Calculated properties

With hybrid DFT (HSE06), we obtain for Ta2MoLi [P4/mmm] (remark: without LO-TO splitting) a maximum zone-center phonon frequency (no LO-TO splitting) of 485 1/cm.
With DFT (r2SCAN), we obtain for AgCNO [R3̄] (pressure: 4 GPa) (remark: without LO-TO splitting) a maximum zone-center phonon frequency (no LO-TO splitting) of 2204 1/cm.
With DFT (r2SCAN), we obtain for anti-ThCr2Si2-type BiGd₂O₂ (remark: without LO-TO splitting) a maximum zone-center phonon frequency (no LO-TO splitting) of 508 1/cm.
Calculations on Zn2CdHgS3Se [Pm] (+2.4% biaxial strain in the (001) plane, other dimensions held) with DFT (r2SCAN) (remark: without LO-TO splitting) yield a maximum zone-center phonon frequency (no LO-TO splitting) of 290 1/cm.
Calculations on GePt₃Si₂Ti₃ [Imm2] with PET-OMat-S (machine-learned potential) (remark: without LO-TO splitting) yield a maximum zone-center phonon frequency (no LO-TO splitting) of 349 1/cm.
Calculations on AlPt₅ [Cmmm] with PET-OMAD-S (machine-learned potential) (remark: without LO-TO splitting) yield a maximum zone-center phonon frequency (no LO-TO splitting) of 256 1/cm.
Calculations on 1T-tantalum diselenide with rev-vdW-DF2 (remark: without LO-TO splitting) yield a maximum zone-center phonon frequency (no LO-TO splitting) of 262 1/cm.
Calculations on CoLaMnP₂ [I4̄m2] with PET-OMat-S (machine-learned potential) (remark: without LO-TO splitting) yield a maximum zone-center phonon frequency (no LO-TO splitting) of 412 1/cm.
Calculations on Hf₂Se₄TaTe₂ [P3m1] with rVV10 (remark: without LO-TO splitting) yield a maximum zone-center phonon frequency (no LO-TO splitting) of 218 1/cm.
Calculations on SiTa [I4₁md] (in the TaAs lattice) with hybrid DFT (HSE06) (remark: without LO-TO splitting) yield a maximum zone-center phonon frequency (no LO-TO splitting) of 378 1/cm.
Measurements on unstrained FeSi (cubic B20, P213) find a highest zone-centre phonon of 436 cm⁻¹ (Raman scattering). With DFT-PBEsol, we obtain for epsilon-iron monosilicide (+3% biaxial (001) strain at constant perpendicular cell length) (remark: without LO-TO splitting) a maximum zone-center phonon frequency (no LO-TO splitting) of 443 1/cm.
Calculations on OsV₂ [P3̄m1] with DFT-PBEsol (remark: without LO-TO splitting) yield a maximum zone-center phonon frequency (no LO-TO splitting) of 305 1/cm.
Calculations on B2 PdAl [Pm-3m] (-1.2% biaxial strain in the (001) plane) with PET-MAD-S 1.6 (machine-learned potential) (remark: without LO-TO splitting) yield a maximum zone-center phonon frequency (no LO-TO splitting) of 244 1/cm.
Calculations on Hf2NbV5S12 [P1] (+3.6% biaxial strain in the (001) plane) with hybrid DFT (HSE06) (remark: without LO-TO splitting) yield a maximum zone-center phonon frequency (no LO-TO splitting) of 427 1/cm.
With DFT (LDA), we obtain for nickel disilicide [Fm3̄m] (remark: without LO-TO splitting) a maximum zone-center phonon frequency (no LO-TO splitting) of 335 1/cm.
Calculations on Au₅Cu [P4/mmm] with PET-MAD-S 1.6 (machine-learned potential) (remark: without LO-TO splitting) yield a maximum zone-center phonon frequency (no LO-TO splitting) of 181 1/cm.
With hybrid DFT (HSE06), we obtain for AcO₆ScTe [P312] (+2% uniaxial deformation along [0001]) (remark: without LO-TO splitting) a maximum zone-center phonon frequency (no LO-TO splitting) of 714 1/cm.
With PET-OMAD-S (machine-learned potential), we obtain for Ni₅Sc [F4̄3m] (+1.6% biaxial (111) strain at constant perpendicular cell length) (remark: without LO-TO splitting) a maximum zone-center phonon frequency (no LO-TO splitting) of 388 1/cm.
Calculations on Ti2AlSb3 [P-4m2] with DFT-PBEsol (remark: without LO-TO splitting) yield a maximum zone-center phonon frequency (no LO-TO splitting) of 329 1/cm.
With DFT (r2SCAN), we obtain for α-bismuth(III) oxide [P2₁/c] (remark: without LO-TO splitting) a maximum zone-center phonon frequency (no LO-TO splitting) of 543 1/cm.
With hybrid DFT (HSE06), we obtain for Co2HfSi2 [I4/mmm] (+1.2% shear strain between [100] and [001]) (remark: without LO-TO splitting) a maximum zone-center phonon frequency (no LO-TO splitting) of 534 1/cm.
With GFN1-xTB (tight binding), we obtain for Sn2SiGe5 [Cm] (remark: without LO-TO splitting) a maximum zone-center phonon frequency (no LO-TO splitting) of 343 1/cm.
With HSE06+D3, we obtain for BHS [P2₁/m] (remark: without LO-TO splitting) a maximum zone-center phonon frequency (no LO-TO splitting) of 2657 1/cm.
Calculations on Zn4SSe2Te [Pmm2] (+1.2% shear strain between [100] and [010]) with DFT-PBEsol (remark: without LO-TO splitting) yield a maximum zone-center phonon frequency (no LO-TO splitting) of 286 1/cm.
As measured, Co2MnGa (Fm-3m) has a highest zone-centre phonon of 260 cm⁻¹ (film, room-temperature infrared reflectance and transmittance). With PET-OMat-S (machine-learned potential), we obtain for Heusler Co2MnGa [Fm-3m] (remark: without LO-TO splitting) a maximum zone-center phonon frequency (no LO-TO splitting) of 260 1/cm.
Measurements on CdS (F-43m) find a highest zone-centre phonon of 246 cm⁻¹ (film, 4.1 nm, 100 K, in situ resonant Raman). With r2SCAN+D3(BJ)-ATM, we obtain for wurtzite CdS [P63mc] (-1% uniaxial strain along [0001]) (remark: without LO-TO splitting) a maximum zone-center phonon frequency (no LO-TO splitting) of 301 1/cm.
With rVV10, we obtain for S₇SeSn₂Ta₂ [P3m1] (-0.75% uniaxial deformation along [112̄0]) (remark: without LO-TO splitting) a maximum zone-center phonon frequency (no LO-TO splitting) of 357 1/cm.
With PBEsol+D3, we obtain for FH₄K₅ [Immm] (remark: without LO-TO splitting) a maximum zone-center phonon frequency (no LO-TO splitting) of 779 1/cm.
With r2SCAN+D3(BJ), we obtain for Lu₂MgO₆Sn [R3̄] (remark: without LO-TO splitting) a maximum zone-center phonon frequency (no LO-TO splitting) of 678 1/cm.
Calculations on Ca₂La₄Mn₂NO [I4/mmm] with DFT (r2SCAN) (remark: without LO-TO splitting) yield a maximum zone-center phonon frequency (no LO-TO splitting) of 364 1/cm.
When unstrained MgAl2O4 (cubic spinel, Fd-3m) is measured, the highest zone-centre phonon is 768 cm⁻¹ (single crystal, confocal Raman). With DFT (r2SCAN), we obtain for normal spinel magnesium aluminum oxide (-3% uniaxial deformation along [111]) (remark: without LO-TO splitting) a maximum zone-center phonon frequency (no LO-TO splitting) of 792 1/cm.
With DFT (LDA), we obtain for AlB3P2Sb2 [Cmm2] (at 12 GPa) (remark: without LO-TO splitting) a maximum zone-center phonon frequency (no LO-TO splitting) of 702 1/cm.